Simulation summary

| formula | symmetry | system | functional | remark | calculated energy band gap [eV] | expt. |
|---|---|---|---|---|---|---|
| HfNbCN(11-20) slab | #160 | film 6.4 angstroms in thickness | PBEsol | - | 0.00 | - |
| HfMo2Si6 | C222 | - | optB88-vdW | - | 0.00 | - |
| TiSiGe | P2/c | - | PBE | - | 0.00 | - |
| chalcopyrite copper indium diselenide | - | - | HSE06 | - | 0.75 | band gap 1.02 eV (chalcopyrite) |
| CsBSe3 | P21/c | - | HSE06@PBE | - | 2.59 | - |
| rock-salt scandium nitride(001) slab | #225 | film 9.0 angstroms in thickness | PBE | doubtful: the gap is so narrow that the bands may be crossed or inverted | 0.08 | bulk ScN (Fm-3m): band gap 0.9 eV |
| AlNbAs2Br2 | #6 | 2D form, 2L | MS2 | - | 0.20 | - |
| HfSSe | #12 | 2D form, 2L | LDA | - | 0.38 | - |
| SnGeO4 | #65 | - | LDA | - | 1.23 | - |
| Ge3Si(11-20) slab | #160 | film thickness: 7.9 Å, termination: H | HSE06@PBE | - | 1.78 | - |
| zinc-blende tin carbide | - | - | HSE06+D3(BJ) | - | 1.68 | - |
| 2H-WTe2 | P63/mmc | sheet, 2 layers | LDA | - | 1.00 | WTe2 (Pmn21): band gap 0.07 eV (nanostructure, 1 layer, micro-focus laser ARPES at 30-40 K) |